DFT results

* monoclinic W4SSe7 (Pm, No. 6): GW (G0W0@PBE) calculated min. direct gap 1.439 eV
* trigonal InGaPSb (P3m1, No. 156), at 1.5 GPa: HSE06+D3(BJ) calculated min. direct gap 0.771 eV
* InGa4AlN6 (Cm): HSE06@PBE calculated min. direct gap 2.788 eV
* tetragonal SrPbTi2O6 (P4mm, No. 99): hybrid DFT (HSE06) calculated min. direct gap 3.285 eV
* monoclinic Y3AlO6 (Cm, No. 8), at 4 GPa: PBE0@PBE calculated min. direct gap 6.414 eV
* SnGeTe2 (Cm), -1.5% biaxial strain in the (100) plane: DFT (PBEsol) calculated min. direct gap 0.215 eV
* trigonal Bi4GeTe7 (P-3m1, No. 164): r²SCAN+rVV10 calculated min. direct gap 0.775 eV; vs lab value: band gap = 0.21 eV (powder, temperature dependence of resistivity in the intrinsic region)
* hexagonal diamond silicon (P63/mmc, No. 194), +1% biaxial strain in the (10-10) plane: DFT (LDA) calculated min. direct gap 1.037 eV; vs lab value: unstrained Si (phase not stated): smallest direct gap = 3.4 eV (4 K)
* rhombohedral MgAl2ZrO6 (R32, No. 155), at 6 GPa: HSE06@PBE calculated min. direct gap 5.692 eV
* Hf3GeO8 (P-4m2): hybrid DFT (HSE06) calculated min. direct gap 2.489 eV
* Te2As2S (C2/m), +1.2% biaxial strain in the (100) plane: PBE+D3(BJ) calculated min. direct gap 0.295 eV
* Pb2BiTaO6 (Amm2): r²SCAN+rVV10 calculated min. direct gap 2.071 eV
* orthorhombic Sr2SnTiO6 (Pmm2, No. 25): hybrid DFT (HSE06) calculated min. direct gap 4.275 eV
* tetragonal PbTiO3 (P4mm), +3% uniaxial strain along [001]: hybrid DFT (HSE06) calculated min. direct gap 3.990 eV
* rhombohedral ZnSnO3 (zinc metastannate) (R32, No. 155), -2% biaxial strain in the (0001) plane: DFT (PBEsol) calculated min. direct gap 1.246 eV; vs lab value: unstrained ZnSnO3 (R-3): optical gap = 3.7 eV (at an unstated temperature, by optical absorption)
* orthorhombic Pd3Nb2S8 (Pbam, No. 55), -2.25% biaxial strain in the (001) plane: r²SCANh calculated min. direct gap 1.462 eV